DFT results

* rhombohedral GaLaO<sub>3</sub>, uniaxial strain ε = +3.6% along [1-100]: HLE16 one-third of the trace of the high-frequency dielectric tensor 5.612, zero-frequency electronic refractive index (directional average) 2.369
* InO<sub>4</sub>V (space group #30): LDA (remark: doubtful: it includes the strain energy of another functional's geometry) formation enthalpy -2.32 eV/atom
* CoPt2Ni (space group C2/m): HSE06 N(E) within ~0.4 eV of E<sub>F</sub> 0.315 states/eV per atom, spin polarization near E<sub>F</sub> -31.58 %, largest local magnetic moment (spin contribution) 2.483 μB
* Pb4S3Se (space group R3m): PET-OMAD-S (machine-learned potential) C<sub>11</sub> 55.25 GPa, C<sub>12</sub> 47.35 GPa, C<sub>13</sub> 4.91 GPa, C<sub>33</sub> 19.48 GPa, C<sub>44</sub> 13.98 GPa
* B<sub>4</sub>ScTi (space group #191): PBEsol+DMFT largest long-lived d-shell local moment in the paramagnetic state 0.067 μB, largest instantaneous d-electron local moment 1.539 μB, QP mass enhancement 1.044
* SrS2 (space group I4/mcm): PBEsol+SOC theoretical bandgap 1.22 eV [lab value: SrS2 (C2/c): band gap 2.47 eV (nanostructure, diffuse reflectance)]
* GeLa<sub>2</sub>Ni<sub>3</sub> (space group #187): HSE06 average volume per atom 20.1 A^3/atom
* Sn2Ge2Te5Se3 (space group P1): r2SCAN (remark: doubtful: it relaxed to a cell whose proportions differ from the given one's by over 8%) v<sub>L</sub> (polycrystal) 2.480 km/s, S-wave velocity of the polycrystalline material 1.309 km/s, elastic-constant Debye temperature T<sub>D</sub> 133.8 K
* AuLaSi (space group #119): PBEsol (remark: doubtful) c-axis resistivity–mean free path product 33.91 10⁻¹⁶ Ω m²
* ordered HgS<sub>0.5</sub>Te<sub>0.5</sub> (space group #122): r2SCAN Hill shear modulus 14.09 GPa, Hill-averaged Young's modulus 38.52 GPa, C<sub>11</sub> 58.62 GPa, C<sub>12</sub> 42.52 GPa, C<sub>13</sub> 43.04 GPa, C<sub>33</sub> 58.56 GPa
* AsGa<sub>2</sub>N (space group #26): PET-OMat-S (machine-learned potential) average volume per atom 17.0 A^3/atom
* KH<sub>3</sub>N<sub>3</sub>C<sub>3</sub>O<sub>3</sub>Cl (space group #160): HSE06 theoretical bandgap 6.23 eV
* BaLaAu2Sn2 (space group P-3m1): PBEsol formation enthalpy -0.81 eV/atom
* LaAgTe (space group P4/nmm): PBEsol N(E) within ~0.2 eV of E<sub>F</sub> 0.266 states/eV per atom
* Ag<sub>2</sub>AuCa<sub>3</sub>Pt<sub>3</sub>Sr<sub>3</sub> (space group #5): r2SCAN N(E) within ~0.4 eV of E<sub>F</sub> 0.383 states/eV per atom
* AlP (space group #136): r2SCAN energy relative to zinc blende 72.41 meV per atom
* ordered ZnS<sub>0.75</sub>Te<sub>0.25</sub> (space group #160), uniaxial ε_[0001] = -4.5%, ε<sub>⊥</sub> = 0: vdW-DF3-opt2 total energy per atom referenced to zero strain 17.92 meV per atom, uniaxial stress (tension positive) -5.991 GPa
* LiNSeTh (space group #166): optPBE-vdW theoretical bandgap 1.75 eV
* PtCl3I (space group C2/m), +1.2% biaxial strain in the (001) plane: HSE06+D3(BJ) theoretical bandgap 1.21 eV
* Au<sub>3</sub>CuHf<sub>2</sub> (space group #99): r2SCAN+D3(BJ) N(E) within ~0.2 eV of E<sub>F</sub> 0.472 states/eV per atom
* AsCHfTi (space group #187): PBEsol lowest optical phonon frequency at Γ (imaginary shown as negative) 85.91 cm-1, ab-plane electron-phonon resistivity at room temperature 47.77 μΩ-cm, phonon contribution to the c-axis resistivity at room temperature 43.72 μΩ-cm, e-ph coupling constant 0.805, electronic MFP λ<sub>e</sub> (T = 300 K) 3.039 nm
* Cd<sub>3</sub>S<sub>2</sub>Se (space group #36): PBEsol+D3(BJ) (remark: doubtful: it includes the strain energy of another functional's geometry) formation enthalpy -0.58 eV/atom
* ordered In<sub>0.5</sub>Ga<sub>0.5</sub>P<sub>0.75</sub>Sb<sub>0.25</sub> (space group #35): r2SCAN directional harmonic mean hole mass ⟨1/m<sub>h</sub>*⟩⁻¹ 0.120 mₑ, Hill shear modulus 38.12 GPa, Hill-averaged Young's modulus 96.22 GPa, ν (Hill average) 0.262, Vickers hardness (empirical model) 5.756 GPa
* SSb<sub>2</sub>Te<sub>2</sub> (space group #12): r2SCAN+D3(BJ) average volume per atom 29.8 A^3/atom